DFT results

compound & space group & theory & maximum local magnetic moment [μ_B] & spontaneous magnetization [T] & absolute DOS spin polarization at E$_{F}$ [%] & E(lowest non-FM order) − E(FM) [meV per magnetic atom] & lab value \\
\hline
Fe3Ge & Fm-3m & r²SCAN & 2.71 & 1.76 & 46 & 96 & saturation moment per atom = 1.323 μB (saturation magnetisation); Fe3Ge (Pm-3m): ordered moment = 2.2 μB (for Fe, by magnetisation measurements) \\